Simulation summary

[HSE] La4CoNi3O10 (P-1): formation energy per atom = -2.53 eV atom⁻¹
[HSE06+D3] LiH3O2 (C2/m): electron effective mass m* = 0.55 mₑ
[SOGGA] IrNi5Cu4 (P4/mmm): atomic volume = 11.1 Å³/atom
[Stillinger-Weber (force field)] ordered Cd0.75Zn0.25S0.25Te0.25Se0.5 (Amm2): polycrystalline shear modulus in the Voigt-Reuss-Hill approximation = 29.27 GPa, aggregate Young's modulus Y (VRH) = 75.11 GPa, ν_VRH = 0.283, longitudinal acoustic velocity (polycrystalline average) = 4.176 km/s, transverse acoustic velocity vT in polycrystalline form = 2.298 km/s, θD from elastic constants = 254.3 K
[GGA-PBEsol] β-Li3PO4 (Pmn21), -2% uniaxial strain along [100] (remark: without LO-TO splitting): ω_max(Γ) = 1024 cm^-1; vs observed: unstrained Li3PO4 (Pmn21): highest zone-centre phonon = 1093 cm⁻¹ (powder, infrared absorption)
[BEEF-vdW] ordered Ba0.5Sr0.5ZrO3 (R3m) (remark: doubtful: the result may have an error that comes from the set-up or the analysis): electron effective mass m* = 0.56 mₑ
[r²SCAN] NbMnPd6 (P4/mmm), under 10 GPa pressure: bulk modulus K = 235 GPa
[GGA-PBEsol] Al5BNP3As2 (Pm): polycrystalline shear modulus in the Voigt-Reuss-Hill approximation = 49.20 GPa, aggregate Young's modulus Y (VRH) = 125.4 GPa, ν_VRH = 0.275, longitudinal acoustic velocity (polycrystalline average) = 7.073 km/s, transverse acoustic velocity vT in polycrystalline form = 3.943 km/s, θD from elastic constants = 502.5 K
[BEEF-vdW] Pt5Ni3 (R-3m): formation energy per atom = -0.05 eV atom⁻¹
[GGA-PBEsol] Sr3Ta2O8 (R-3m), +2% strain along the [1-100] axis, no transverse cell relaxation (remark: doubtful): hole effective mass (harmonic mean over directions) = 2.222 mₑ
[HSE] ScZrTaO6 (P42nm), +0.75% shear strain between [001] and [110]: theoretical min. direct gap = 5.043 eV
[GGA-PBEsol] Ta4VPd (Amm2), uniaxial strain ε = +2% along [100]: near-Fermi-level density of states (DOS, window half-width ≈ 0.2 eV) = 0.940 states/eV per atom, total energy per atom referenced to zero strain = 2.935 meV atom⁻¹, uniaxial stress (tension positive) = 2.891 GPa
[r²SCAN] SrAg2Si2 (I4/mmm), (001) in-plane biaxial strain of -1%: unit cell dimension a = 4.346 Å, cell length c = 10.56 Å, volumetric mass density = 5.984 g/cm^3, avg. NN distance rNN = 2.638 Å, shortest Ag–neighbor distance in the first coordination shell = 2.629 Å, largest Ag–ligand distance in the first coordination shell = 2.629 Å; vs observed: unstrained SrAg2Si2 (ThCr2Si2 type, I4/mmm): density = 5.94 g/cm³ (X-ray density, X-ray diffraction); unstrained SrAg2Si2 (I4/mmm): a = 4.38, c = 10.48 Å (diffraction)
[GGA-PBEsol] purple plague (AuAl2) (Fm-3m): near-Fermi-level density of states (DOS, window half-width ≈ 0.2 eV) = 0.304 states/eV per atom, mean Fermi velocity ⟨vF⟩ = 10.93 10⁵ m/s, polycrystalline shear modulus in the Voigt-Reuss-Hill approximation = 41.84 GPa, aggregate Young's modulus Y (VRH) = 112.0 GPa, elastic constant C11 = 154.8 GPa, elastic constant C12 = 96.00 GPa
[GGA-PBEsol] V6WPd (Fmmm): near-Fermi-level density of states (DOS, window half-width ≈ 0.4 eV) = 0.917 states/eV per atom
[r²SCAN+rVV10] GeSiC (P-3m1): formation energy per atom = 0.14 eV atom⁻¹
[GGA-PBEsol] SrCaS2O8 (R-3): hole effective mass (harmonic mean over directions) = 2.732 mₑ, polycrystalline shear modulus in the Voigt-Reuss-Hill approximation = 26.60 GPa, aggregate Young's modulus Y (VRH) = 69.03 GPa, elastic constant C11 = 96.20 GPa, elastic constant C12 = 49.42 GPa
[r²SCAN] stannite Cu2ZnSiS4 (I-42m), +0.8% biaxial strain in the (110) plane: unit cell dimension a = 5.228 Å, cell length c = 10.57 Å, volumetric mass density = 4.011 g/cm^3, avg. NN distance rNN = 2.213 Å, shortest Zn–neighbor distance in the first coordination shell = 2.353 Å, largest Zn–ligand distance in the first coordination shell = 2.368 Å; vs observed: unstrained Cu2ZnSiS4 (wurtz-stannite, Pmn21): density = 3.968 g/cm³ (300 K, X-ray)
[r²SCAN+rVV10] Ge6SnTe8 (R-3), applied [11-20]–[0001] shear of +1.5%: avg. NN distance rNN = 2.733 Å, shortest Sn–neighbor distance in the first coordination shell = 2.965 Å, largest Sn–ligand distance in the first coordination shell = 2.970 Å
[LDA] In2ZrI6 (R-3) (remark: doubtful: it includes the strain energy of another functional's geometry): formation energy per atom = -1.18 eV atom⁻¹
[HSE] ordered Ga2.5Al1.5N3As (Cm): theoretical band-gap energy = 0.00 eV
[HSE] Sc8AsP3S4 (R-3m): formation energy per atom = -1.91 eV atom⁻¹
[MACE-MPA-0 (machine-learned potential)] Mg4SnSe5 (R-3m): lowest ω_opt(Γ) (< 0 if imaginary) = 49.53 cm^-1
[r²SCAN] TiGe3 (Cmcm), fixed ScGe3 cell: avg. NN distance rNN = 2.624 Å, avg. NN distance at the Ti site (10 neighbors) = 2.893 Å
[PET-OMat-S (machine-learned potential)] NbMo2SiC4 (P3m1), P3m1 order with 30% unlike pairs: formation energy per atom = 0.27 eV atom⁻¹
[PET-OMat-S (machine-learned potential)] In8Al2P8BiSb (Pm), -1% biaxial strain in the (010) plane: total energy per atom referenced to zero strain = 1.795 meV atom⁻¹, average in-plane stress (tensile positive) = -1.088 GPa
[HSE] SnBiS (C2/m), under 6 GPa pressure: theoretical band-gap energy = 0.00 eV
[G0W0+BSE] CsNa2TaSe3O (Cm): binding energy Eb of the lowest-energy direct exciton = 0.941 eV, photon energy of the first optically allowed exciton resonance = 3.764 eV, 589 nm refractive index with excitonic contributions included = 2.084
[SevenNet-0 (machine-learned potential)] ZnNi5 (Cmmm): atomic volume = 11.2 Å³/atom
[GGA-PBEsol] Fe3SnGe (R-3m), ↑↑ spin arrangement: magnetic moment per atom = 1.13 μ_B/atom
[r²SCAN] Nb2RuIrO8 (Imm2), +1.5% (001) biaxial strain, out-of-plane dimension fixed: magnetic moment per atom = 0.08 μ_B/atom
[r²SCAN] TaPt6Ge (P4/mmm): volumetric mass density = 19.07 g/cm^3, avg. NN distance rNN = 2.771 Å, unit cell dimension a = 3.951 Å, cell length c = 7.945 Å, avg. NN distance at the Ge site (12 neighbors) = 2.825 Å